First-principles data

According to PBEsol, Al3PAs2 (I-4m2) (at 3 GPa) has a cell volume per atom of 21.3 Å3/atom. At the PBEsol level, MgYAu2 (P6_3/mmc) shows a cell volume per atom of 20.6 Å3/atom. According to HSE06, Ga3AlN3As (Pm) (+1.2% biaxial strain in the (001) plane) has a cell volume per atom of 13.7 Å3/atom. At the PBEsol level, Mg5S4Te (I-4m2) (+2% biaxial strain in the (001) plane) shows a cell volume per atom of 24.6 Å3/atom. According to r²SCAN, LaRu2As2 (I4/mmm) has a cell volume per atom of 19.1 Å3/atom. According to PBEsol, D022 VPt3 (I4/mmm) (+1.5% uniaxial strain along [110]) has a cell volume per atom of 14.5 Å3/atom. In experiments on unstrained VPt3 (I4/mmm), the volume is 14.58 Å³/atom (diffraction). According to r²SCAN, Ca2Zn2Sb2O (P6_3/mmc) has a cell volume per atom of 22.3 Å3/atom. At the WC level, HgBi2F8 (C2/m) (remark: doubtful: it relaxed to a cell whose proportions differ from the given one's by over 8%) shows a cell volume per atom of 14.6 Å3/atom.